Y2WO6 (P212121): theory against experiment

### Volume
| source | value | notes |
|---|---|---|
| r2SCAN+rVV10 | 12.87 Å³/atom | calculated |
| HSE06 | 12.95 Å³/atom | calculated |
| r2SCAN | 13 Å³/atom | calculated |
| lab | 12.98 Å³/atom | diffraction |